Computed values

Formula; Symmetry; Case; Functional; Remark; Result; experimental value
NbTi2CN2; Immm; -; DFT (PBEsol); -; volume 9.9 Å³/atom; -
AlGa6InN8; P-42m; neutral Ga vacancy (V(Ga)) (site 1 of 3), 32 atoms per supercell; DFT (PBE); -; "mean outward shift of the defect site's first shell of neighbours 0.238 Å; largest shift of a host atom 0.239 Å"; -
Sn2Mg4SiGeN8; P1; -; DFT (r2SCAN); -; volume 12.5 Å³/atom; -
BiSbTe2; P3m1; Pb replacing Sb (Pb(Sb)) (site 3 of 3), 1 of 9 replaced; DFT (PBE); doubtful; "net spin moment of the cell 0.429 μB; largest spin moment on one atom 0.040 μB"; -
MoWO4; P-6m2; neutral W vacancy (V(W)), relative to the pure elements, supercell of 24 atoms; PBE+D3(BJ); -; formation energy 5.20 eV; -
(10-10)-oriented ZnO surface; -; 11.4-Å-thick slab; DFT (PBE); -; surface energy 0.84 J/m2; -
Ti2C; I4_1/amd; -; MACE-MPA-0 (machine-learned potential); -; volume 13.3 Å³/atom; -
alpha-quartz SiO2; P3_221; neutral native O interstitial (O(i)), 27 atoms per supercell; HSE06@PBE; -; "computed widest gap near the Fermi level 7.335 eV; computed gap between filled and empty levels 7.335 eV"; undoped SiO2 (α-quartz, P3121): band gap = 8.9 eV
HfTe2; P-3m1; neutral F interstitial, 27-atom cell, Hf-rich; PET-MAD-S 1.6 (machine-learned potential); doubtful: it includes the strain energy of another functional's geometry; formation energy -2.03 eV; -
beta-Ge3N4; P63/m; -; CHGNet 0.3.0+D3(BJ) (machine-learned potential); -; volume 12.5 Å³/atom; -
(010)-oriented Al4As3Sb surface; Cm; 8.2-Å-thick slab; DFT (r2SCAN); -; surface energy 0.75 J/m2; -
Ga3InS4; P3m1; Cd replacing In (Cd(In)), 1 of 4 replaced; PBE+D3(BJ); -; substitution energy 1.14 eV; -
ZnHg2S2Se; P3m1; -; DFT (PBE); -; "lattice constant a 4.151 Å; lattice constant c 10.34 Å; density 6.559 g/cm³; mean distance to the nearest neighbour 2.515 Å; shortest distance between two atoms 2.473 Å"; -
TaTiCN; R3m; -; PET-MAD-S 1.6 (machine-learned potential); -; volume 10.5 Å³/atom; -
Mo3Al; Immm; (010) surface, 6.6 Å film; PW91; -; density of states within about 0.2 eV of the Fermi level 0.919 states/eV per atom; -
defect chalcopyrite In2CdTe4; -; -; DFT (r2SCAN); -; "computed widest gap near the Fermi level 1.353 eV; computed gap between filled and empty levels 1.353 eV"; band gap = 1.27 eV (optical absorption)
Mo2S3Se; Pmn21; Fe substituting for Mo (next to 6 S), 12.5% Fe; DFT (LDA); -; computed gap between filled and empty levels 0.115 eV; -
CuAgRhCo; P1; -; DFT (PBEsol); -; mean distance from Rh to its 12 nearest neighbours 2.653 Å; -
(001)-oriented perovskite LuLaO3 surface; -; 5.8-Å-thick slab; DFT (PBEsol); -; "mean distance to the nearest neighbour 2.171 Å; distance between the film's outermost nuclei 4.460 Å; shortest distance between two atoms 2.097 Å"; -
fluorite-type Sn2Pt; -; -; DFT (PBEsol); -; formation energy -0.49 eV/atom; -
Si7C; P-43m; neutral Cu interstitial, 32-atom cell, Si-rich; DFT (PBEsol); doubtful: it includes the strain energy of another functional's geometry; formation energy 0.54 eV; -
PbSO3; P21/m; -; SevenNet-0 (machine-learned potential); -; volume 15.5 Å³/atom; volume = 14.77 Å³/atom (diffraction)
Zr3O; P6_322; -; DFT (PBE); -; density of states within about 0.4 eV of the Fermi level 0.703 states/eV per atom; -
Na4ClF3; Pm-3m; -; DFT (PBE); -; "density 2.381 g/cm³; mean distance to the nearest neighbour 2.524 Å; lattice constant a 5.048 Å; mean distance from F to its 6 nearest neighbours 2.524 Å; mean distance from Cl to its 6 nearest neighbours 2.524 Å"; -